DFT results

| Formula | Symmetry | System | Functional | Remark | Result | experiment |
|---|---|---|---|---|---|---|
| H3O9P3Sc2 | P63/m, #176 | (0001) plane strained biaxially by +1.2% | SevenNet-0 (machine-learned potential) | - | volume 15 Å³/atom | unstrained H3O9P3Sc2 (P63/m): volume 13.52 Å³/atom (293 K, diffraction) |
| LaYSb2 | P4/mmm | - | LDA | - | E_form -1.2 eV atom⁻¹ | - |
| Ba2MoO6Zr | Fm-3m, #225 | uniaxial strain ∥ [111]: -3.6%, transverse dimensions constant | PBEsol | doubtful | largest local spin magnetic moment μ_spin 0.336 μ_B; energy difference ΔE with respect to the unstrained lattice 17.59 meV per atom | - |
| AlAs2Ga4InP4 | Cm, #8 | (100) plane strained biaxially by -2% | HSE06 | - | calculated lowest direct bandgap 2.211 eV | - |
| C8Si7Sn | P3m1, #156 | uniaxial strain ∥ [0001]: -3%, transverse dimensions constant | MACE-MPA-0+D3(BJ) (machine-learned potential) | - | energy difference ΔE with respect to the unstrained lattice 17.21 meV per atom; uniaxial stress (+ tensile, − compressive) -17.36 GPa | - |
| Ca3Mn2O7 | Cmcm, #63 | - | PBE | - | hole conductivity effective mass (directional harmonic mean) 2.324 m_e; largest local spin magnetic moment μ_spin 2.398 μ_B | - |
| CuTi | P63/mmc, #194 | - | PBEsol | without LO-TO splitting | top zone-centre optical mode 333 cm^-1 | - |
| GeO6Si2 | C2, #5 | - | PBE | - | E_form -2.4 eV atom⁻¹ | - |
| NbTa2W3 | Cmmm, #65 | (001) plane strained biaxially by -2% | r2SCAN | - | a-axis lattice constant 3.161 Å; lattice constant b 4.506 Å; lattice constant c 13.95 Å; ρ 16.82 g/cc; mean nearest-neighbour distance 2.752 Å; distance from tantalum to the closest atom in its first coordination shell 2.752 Å | - |
| In2NP | P3m1, #156 | - | PBE | - | a-axis lattice constant 3.873 Å; lattice constant c 6.437 Å; ρ 5.454 g/cc; mean nearest-neighbour distance 2.292 Å; distance from phosphorus to the closest atom in its first coordination shell 2.483 Å; d_max from P to its first coordination shell 2.580 Å | - |
| Al2AsSb | Pmn21, #31 | uniaxial strain ∥ [010]: -4.5%, transverse dimensions constant | GLLB-SC | doubtful | hole conductivity effective mass (directional harmonic mean) 0.336 m_e | - |
| Ga2SSe | P-3m1, #164 | P-3m1 ordering, 17% unlike pairs | PBE+D3(BJ) | - | ΔE relative to the P-6m2 configuration -0.166 meV per atom | - |
| Sc2In2AlGaN6 | Pm | +1% biaxial strain in the (010) plane, other dimensions held | PBE | - | energy difference ΔE with respect to the unstrained lattice 2.956 meV per atom; average in-plane normal stress (+ tensile, − compressive) 4.365 GPa | - |
| Al16Fe7Ti6 | Immm, #71 | - | PBE | - | volume 14 Å³/atom | - |
| NaAuRe2O8 | I-4 | at 3 GPa | PBE | - | electron effective mass 0.76 m_e | - |
| PbSe2Zn | P3m1, #156 | at a pressure of 2 GPa | r2SCAN | - | calculated lowest direct bandgap 1.566 eV | - |